First-principles data

| Crystal | Symmetry | Case | Functional | Computed band gap [eV] | observed |
|---|---|---|---|---|---|
| 2H-WSe2 | P6_3/mmc | -3% biaxial strain in the (0001) plane | r2SCAN | 1.01 | unstrained WSe2 (2H, P63/mmc): band gap = 1.3 eV (time-resolved ARPES) |
| ordered Ga1.5Al0.5O3 | Cm | -1.6% uniaxial strain along [010] | PBE | 2.46 | Ga1.5Al0.5O3 (alloy, monoclinic beta, C2/m): band gap = 5.15 eV (film, XPS energy loss onset) |
| HfSiO4 | Fmmm | -2.4% uniaxial strain along [010] | HSE06@PBE | 5.93 | unstrained HfSiO4 (amorphous): band gap = 6.0 eV |
| In4Ga3As3Sb4 | Cm | at 4.5 GPa | r2SCAN | 0.45 | - |
| ordered GaP0.25As0.75 | Pm | at 0.5 GPa | r2SCAN+D3(BJ) | 1.18 | GaP0.25As0.75 (alloy, F-43m): band gap = 1.72 eV (film, photoluminescence) |
| ordered W0.5Mo0.5N | P3m1 | +1% biaxial strain in the (10-10) plane | revPBE | 0.00 | - |
| Al2BiLuO6 | R3 | - | HSE06@PBE | 4.25 | - |
| ordered PbSe0.5Te0.5 | - | sheet | HSE03 | 1.20 | - |
| Na2SiO3 | Cmc21 | - | HSE03 | 5.26 | - |
| Sc2CS | P3m1 | -2.25% biaxial strain in the (0001) plane | HSEsol | 1.91 | - |
| ordered Cd0.25Hg0.25Zn0.5Te | I-4 | +2.25% uniaxial strain along [110] | PBE+D3(BJ) | 0.49 | - |
| TiZrHfN3 | Imm2 | +1.6% uniaxial strain along [100], other dimensions held | r2SCAN | 0.00 | - |